compound & space group & functional & V/N [Å^3/atom] & experiment \\
\hline
Au1 In2 Zr3 & P4/mmm & r²SCAN & 21.1 & - \\
Hf1 Pt4 Ta1 & C2/m & r²SCAN & 16.6 & - \\
Pd5ZnAl2 & I4/mmm & r²SCAN & 14.3 & - \\
B1 Na1 O3 Sr1 & P2$_{1}$/c & r²SCAN & 12.1 & - \\
As1 O4 Ta1 & P$\bar{1}$ & r²SCAN & 13.6 & - \\
Ag2 Ba3 Pt7 & R$\bar{3}$m & r²SCAN & 20.8 & - \\
SrPbGeO4 & P212121 & r²SCAN & 15.7 & - \\
K2Na3H5 & C2/m & r²SCAN & 17.3 & - \\
RaSr3Pd2O4F4 & P4mm & r²SCAN & 15.8 & - \\
Cr2 Pt1 Rh1 & Pmm2 & r²SCAN & 14.0 & - \\
Cr3 Ga1 Mn2 Se8 & R$\bar{3}$m & r²SCAN & 21.8 & - \\
Ge5 Ti6 & Ibam & r²SCAN & 15.9 & volume = 16.00 Å³/atom (diffraction) \\